Simulation summary

compound & space group & method & volume [Å³/atom] & experiment \\
\hline
PdS & P6$_3$/mmc & DFT-PBEsol & 15.7 & PdS (P42/m): volume 17.07 Å³/atom (diffraction) \\